Calculated properties

We ran PET-OMat-S (machine-learned potential) on triclinic In2AlGaB2N6 (P1, No. 1) (remark: without LO-TO splitting) and found that its highest optical phonon frequency at Γ is 1266 cm^-1. When cubic boron monophosphide (+2% uniaxial strain along [110], other dimensions held) is calculated with r²SCAN+D3(BJ)-ATM (remark: without LO-TO splitting), the highest optical phonon frequency at Γ is 821 cm^-1. In the lab, unstrained BP (zinc blende, F-43m) shows a highest zone-centre phonon of 794 cm⁻¹ (300 K, Raman scattering). When rhombohedral B7P2As3Sb2 (R3m, No. 160) is calculated with DFT (r2SCAN) (remark: without LO-TO splitting), the highest optical phonon frequency at Γ is 779 cm^-1. When LaInO3 (P21/m) is calculated with DFT-PBEsol (remark: without LO-TO splitting), the highest optical phonon frequency at Γ is 611 cm^-1.